DFT results

* MnSb2 (manganese diantimonide) [I4/mcm]: LDA (VWN) total magnetic moment per atom 1.0 Bohr magnetons per atom
* Ta3Li2 [I4/mmm]: BEEF-vdW atomic volume 18 A^3/atom
* Ca2In4S5O3 [Cm]: DFT (r2SCAN) density ρ 4.562 g/cc, mean NN distance 2.364 Å, unit-cell edge length a 12.16 Å, lattice parameter b 7.242 Å, unit cell dimension c 7.718 Å, ∠(a, c) of the conventional cell 126.8 degrees
* Hf2VPt [Fm-3m]: r2SCAN+D3(BJ) atomic volume 18 A^3/atom
* zinc-blende SiGe [F-43m], +0.75% uniaxial strain along [110]: GFN1-xTB (tight binding) atomic volume 23 A^3/atom
* Ti2IrRhSb2 [P-4m2]: DFT (PBEsol) atomic volume 19 A^3/atom
* Ta2Pd [P4/nmm]: hybrid DFT (HSE06) wavenumber of the lowest-lying optical phonon at the Brillouin zone centre (negative if imaginary) 82.75 cm⁻¹
* HfPd2Al [P63/mmc]: PET-OMAD-S (machine-learned potential) atomic volume 17 A^3/atom
* SnGeSi4 [I-4m2], biaxial ε∥ = -0.75%, (001) plane: MS2 atomic volume 22 A^3/atom
* Ru2Pt [R32]: DFT (PBEsol) intrinsic resistivity at 300 K 21 uOhm cm
* CsCoS2 [Immm], under uniaxial strain of -1.2% in the [001] direction: MACE-MPA-0 (machine-learned potential) (remark: doubtful: it relaxed to a cell whose proportions differ from the given one's by over 8%) atomic volume 28 A^3/atom
* HT-LCO: DFT (PBEsol) atomic volume 8 A^3/atom [lab value: volume 8.04 Å³/atom (298 K, diffraction)]
* HgBeZn2S2Se2 [P2]: DFT (PBEsol) effective mass of electrons 0.13 m0
* VNiPt2 [P4/mmm]: PET-OMat-S (machine-learned potential) Hill-averaged shear modulus GH 101.0 GPa, Young's modulus E in the Hill approximation 263.3 GPa, stiffness matrix element C11 324.4 GPa, stiffness matrix element C12 194.8 GPa, stiffness matrix element C13 166.3 GPa, stiffness matrix element C33 311.3 GPa
* MgCu2HfTe4 [I-42m], biaxial ε∥ = -3%, (001) plane: DFT (PBEsol) (remark: doubtful) orientationally averaged electronic relative permittivity εr,∞ 10.66, directionally averaged long-wavelength refractive index 3.266
* TiNiCuAl [F-43m]: EAM (force field) atomic volume 14 A^3/atom
* La2ScGa2 [Immm]: r2SCAN+SOC N(E) within ~0.2 eV of EF 0.919 states/eV per atom
* Cs3KAg2Sb2 [Pm]: PET-OMat-S+D3(BJ) (machine-learned potential) bulk elastic modulus 16 GPa
* TaZr4Zn3 [P4/mmm]: PET-OMat-S (machine-learned potential) wavenumber of the lowest-lying optical phonon at the Brillouin zone centre (negative if imaginary) 65.56 cm⁻¹
* PbSi2Ge2 [Cm]: PET-MAD-S 1.6 (machine-learned potential) atomic volume 25 A^3/atom
* HfPdCuSn2 [I-4m2]: PET-OMat-S (machine-learned potential) (remark: doubtful: the cell is unstable against strain in DFT) stiffness matrix element C11 96.92 GPa, stiffness matrix element C12 118.0 GPa, stiffness matrix element C13 97.00 GPa, stiffness matrix element C33 124.4 GPa, stiffness matrix element C44 18.02 GPa
* CaNiCN [P4/nmm]: DFT (PBEsol) atomic volume 11 A^3/atom
* berndtite (tin disulfide) [P-3m1]: DD-PBE0 theoretical energy band gap 2.3 eV [lab value: band gap 2.25 eV (2H polytype, hexagonal layered, single crystal, 300 K, FTIR optical absorption)]
* YAuGa [P63/mmc]: DFT (r2SCAN) (remark: without LO-TO splitting) highest Γ-point phonon frequency 201 cm⁻¹
* LiN3 (lithium azide) [R-3m]: DFT (r2SCAN) effective mass of electrons 1.56 m0
* Mg2Bi2AsP [C2]: hybrid DFT (HSE06) theoretical energy band gap 0.8 eV
* Ir4P4Te3S [R3]: DFT (PBEsol) orientationally averaged electronic relative permittivity εr,∞ 17.55, directionally averaged long-wavelength refractive index 4.190
* Ba2RuRhGe2 [P-4m2]: DFT (PBEsol) N(E) within ~0.2 eV of EF 0.593 states/eV per atom
* SrCo2In2 [I4/mmm], with the lattice vectors of SrIr2In2: DFT (r2SCAN) total magnetic moment per atom 0.7 Bohr magnetons per atom
* Pb2AlTaO6 [Fm-3m]: MS2 orientationally averaged effective hole mass (harmonic average) 0.424 m0
* AgBiSTe [R3m]: DFT (LDA) (remark: doubtful: the gap is so narrow that the bands may be crossed or inverted) theoretical energy band gap 0.1 eV
* RbTlPb2Cl6 [R3]: DFT (PBEsol) unit-cell edge length a 7.750 Å, unit cell dimension c 19.20 Å, density ρ 4.573 g/cc, mean NN distance 2.916 Å